DFT results

Bi2STe2 [R3m], at 4.5 GPa by PBE+D3(BJ) => mean atomic volume 28.0 Å^3/atom [observed: Bi2STe2 (R-3m) at ambient pressure: volume 32.48 Å³/atom (diffraction)]
FeAl2O4 (iron aluminate) [Fd-3m, No. 227], +1% axial strain in the [110] direction by PBE => mean atomic volume 9.9 Å^3/atom [observed: unstrained FeAl2O4 (Fd-3m): volume 9.69 Å³/atom (diffraction)]
NbC (niobium monocarbide) [Fm-3m, No. 225], same cell size and shape as ZrC by PBE (remark: without LO-TO splitting) => maximum zone-center phonon frequency (no LO-TO splitting) 348 cm^-1 [observed: unstrained NbC (Fm-3m): zone-centre TO phonon 17 THz (zone-centre optical mode, TO and LO not distinguished)]
Ba2LaNbO6 [C2/m, No. 12], biaxial ε∥ = -1.2%, (001) plane by r2SCAN (remark: doubtful) => hole effective mass mh* harmonically averaged over directions 2.945 mₑ
FeS (iron(II) sulfide) [I-4m2, No. 119] by LDA (remark: doubtful: the cells may be in different spin or electronic states, so their differences needn't come from the stated change) => mean atomic volume 14.2 Å^3/atom [observed: FeS (P-62c): volume 15.10 Å³/atom (diffraction)]
Li13Sn5 [P-3m1, No. 164] by PBEsol => mean atomic volume 17.5 Å^3/atom [observed: volume 18.20 Å³/atom (diffraction)]
Ti4C3N [Pm-3m, No. 221], biaxial ε∥ = -0.8%, (001) plane by PBE => near-Fermi-level density of states (DOS, window half-width ≈ 0.2 eV) 0.217 states/eV per atom
Ta3SiGe4 [P-43m, No. 215] by PBEsol => mean atomic volume 23.9 Å^3/atom
LuScTaNbO8 [P2], +4.5% biaxial strain in the (010) plane by PBE => theoretical Eg 3.29 eV
ordered Hf0.25Zr0.75O2 [Pmm2, No. 25], ε_biax = +3% in the (001) plane, all other strains zero by PET-MAD-S 1.6 (machine-learned potential) => energy relative to the unstrained structure 35.69 meV/atom, average in-plane stress (tensile positive) 15.86 GPa
YLiOTe [P3m1, No. 156] by PBE (remark: without LO-TO splitting) => maximum zone-center phonon frequency (no LO-TO splitting) 483 cm^-1
Al3Sb2As [I-4m2, No. 119] by PBE => elastic stiffness constant C13 39.51 GPa, elastic stiffness constant C33 82.13 GPa, elastic stiffness constant C44 39.68 GPa
Ca2PbF6 [P-3m1, No. 164], biaxial ε∥ = +1%, (11-20) plane by PBE => mean atomic volume 15.4 Å^3/atom
Ti3Ni2Al4 [C222, No. 21] by rev-vdW-DF2 => near-Fermi-level density of states (DOS, window half-width ≈ 0.2 eV) 0.883 states/eV per atom
MgHg3Zn2S6 [P3m1, No. 156], -2.25% axial strain in the [0001] direction by PBE => energy relative to the unstrained structure 3.107 meV/atom, uniaxial stress (tension positive) -1.726 GPa
Mo3ReS4Se4 [P3m1, No. 156], at 4 GPa by PBE+D3(BJ) => near-Fermi-level density of states (DOS, window half-width ≈ 0.4 eV) 0.241 states/eV per atom, largest atomic spin magnetic moment 0.000 μB